DFT results

DFT (LDA) gives stannite-type Cu2ZnSnSe4 a volume of 21.9 A^3/atom. Experimentally, Cu2ZnSnSe4 (I-42m) has a volume of 22.93 Å³/atom (diffraction).
DFT-HSE06 gives LaB6 (Pm-3m) a volume of 10.1 A^3/atom. In the lab, it shows a volume of 10.26 Å³/atom (diffraction).